Ca₄BiS₂Cl (I4/mmm, tetragonal) was studied in PET-OMAD-S (machine-learned potential), where its bulk modulus B0 equals 47 GPa.
Ba₃Mn₂O₃S₄ (P6₃, hexagonal) was studied in CHGNet 0.3.0 (machine-learned potential), where its bulk modulus B0 equals 39 GPa.
Within DFT (r2SCAN), TlNiScF₆ (P312, trigonal) is found to have a bulk modulus B0 of 41 GPa.
zinc-blende CdS (F-43m) was studied in DFT-PBEsol, where its bulk modulus B0 equals 61 GPa. In experiments on CdS (P63mc), the bulk modulus is 62 GPa.
Within PET-OMat-S (machine-learned potential), HoInSe₂ (R-3m, rhombohedral) is found to have a bulk modulus B0 of 38 GPa.
ordered Cd₀.₅Mg₀.₅Se₀.₅Te₀.₅ (Pmn2₁, orthorhombic) was studied in PET-OMat-S (machine-learned potential), where its bulk modulus B0 equals 39 GPa.
Within DFT-PBEsol, Pb₃P₄ (P-43m, cubic) is found to have a bulk modulus B0 of 22 GPa.
MnSnCl₆ (P312, trigonal) was studied in DFT (r2SCAN) (remark: not the ground state), where its bulk modulus B0 equals 38 GPa.
Within SevenNet-l3i5 (machine-learned potential), Co₄IrNiAl₆ (P4mm, tetragonal) is found to have a bulk modulus B0 of 171 GPa.
PdAgZnAl (F-43m, cubic) was studied in hybrid DFT (HSE06), where its bulk modulus B0 equals 127 GPa.
Within PET-OMAD-S+D3(BJ) (machine-learned potential), InGa3Se4Te2 (Cm) is found to have a bulk modulus B0 of 35 GPa.
C₅P₄ (R3c, rhombohedral) was studied in PET-MAD-S 1.6+D3(BJ) (machine-learned potential), where its bulk modulus B0 equals 4 GPa.